| crystal | space group | case | expt. | functional | remark | result |
|---|---|---|---|---|---|---|
| AlB2-type lutetium diboride | - | - | - | DFT (PBEsol) | doubtful | basal-plane resistivity due to electron-phonon scattering at 300 K 9.196 micro-ohm cm; 300 K lattice-scattering resistivity along c 10.35 micro-ohm cm; e-ph coupling constant 0.358 |
| Sc3BPb | Pm-3m | - | - | B3PW91 | - | theoretical E_gap 0.00 eV |
| TaMoW2 | P4/mmm | - | - | vdW-DF-cx | - | formation energy per atom -0.09 eV per atom |
| B20 AlPt | P2_13 | at 5 GPa | AlPt (cubic chiral B20 (FeSi type), P213) at ambient pressure: band gap 0 eV (metallic, no gap) | DFT (PBEsol) | - | theoretical E_gap 0.00 eV |
| alpha-Ti | P63/mmc | - | - | GFN1-xTB (tight binding) | without LO-TO splitting | top zone-centre optical mode 305 1/cm |
| InAlN2 | R-3m | +1.12% shear strain between [1-100] and [0001] | - | DFT (PBEsol) | doubtful | me* 0.33 m₀ |
| Ga4Sr | I4/mmm | - | volume 21.19 Å³/atom (diffraction) | MACE-MPA-0 (machine-learned potential) | - | cell volume per atom 21.8 Å³/atom |
| Al2PSb | P-4m2 | -2% uniaxial strain along [100] | - | PET-OMat-S (machine-learned potential) | - | cell volume per atom 24.9 Å³/atom |
| tetragonal yttrium dicarbide | - | - | - | DFT (PBE) | - | near-Fermi-level density of states (DOS, window half-width ≈ 0.2 eV) 0.250 states/eV per atom; mean Fermi velocity ⟨vF⟩ 9.621 10⁵ m/s |
| GaPdLi2 | F-43m | - | - | PET-OMAD-S (machine-learned potential) | - | incompressibility 73 GPa |
| AuPd2In | P3m1 | - | - | rVV10 | - | near-Fermi-level density of states (DOS, window half-width ≈ 0.2 eV) 0.564 states/eV per atom; mean Fermi velocity ⟨vF⟩ 5.079 10⁵ m/s |
| PtRu3 | P-6m2 | - | - | MACE-MPA-0 (machine-learned potential) | - | formation energy per atom 0.04 eV per atom |
| B2 IrAl | Pm-3m | - | - | rev-vdW-DF2 | - | mean Fermi velocity ⟨vF⟩ 4.376 10⁵ m/s; free-carrier plasma energy averaged over all directions 4.403 eV; ρ × λ (directional average) 22.75 10⁻¹⁶ Ω m² |
| C15 Ni2Y | - | - | volume 15.36 Å³/atom (diffraction) | r2SCAN meta-GGA | - | cell volume per atom 15.0 Å³/atom |
| lithium gallate (LiGaO2) | I4_1/amd | - | LiGaO2 (Pna21): volume 10.75 Å³/atom (diffraction) | DFT (PBEsol) | - | cell volume per atom 8.7 Å³/atom |
| rhombohedral BaTiO3 | R3m | - | volume 12.84 Å³/atom (diffraction) | PET-OMat-S (machine-learned potential) | - | cell volume per atom 13.6 Å³/atom |